According to r2SCAN, BaTb2MgO5 [Pnma] (remark: 4f levels left out) has a computed band gap of 3.98 eV. At the HSE06 level, InTaO4 [Cmmm] shows a computed band gap of 4.14 eV. At the r2SCAN level, Cu3Ag4 [I4/mmm] shows a computed band gap of 0.00 eV. According to r²SCAN+rVV10, Nb2Co3Ge [P6_3/mmc] has a computed band gap of 0.00 eV. According to G0W0 with spin-orbit coupling, HfSe3 [P2_1/m] has a computed band gap of 1.09 eV. In experiments on it, the optical gap is 1.02 eV (ZrSe3 type, diffuse reflectance spectroscopy). At the HSE06 level, Ti6CN2 [P4_2/mnm] shows a computed band gap of 0.00 eV. According to G0W0 with spin-orbit coupling, SrGa2Te4 [Cccm] has a computed band gap of 1.23 eV. In the lab, SrGa2Te4 (I4/mcm) shows a band gap of 0.93 eV (powder, 295 K, diffuse reflectance). According to r²SCAN+U, NiV3O8 [P1] has a computed band gap of 0.82 eV. At the HSE06 level, Mg4VO5 [R-3m] shows a computed band gap of 3.19 eV. At the r²SCANh level, BaMg7Zn24O32 [P1] shows a computed band gap of 2.75 eV. At the HSE06 level, MgAl2GeN4 [I-42m] shows a computed band gap of 4.70 eV. According to HSE06, Ga4GeSb2Te [I-42m] has a computed band gap of 0.90 eV.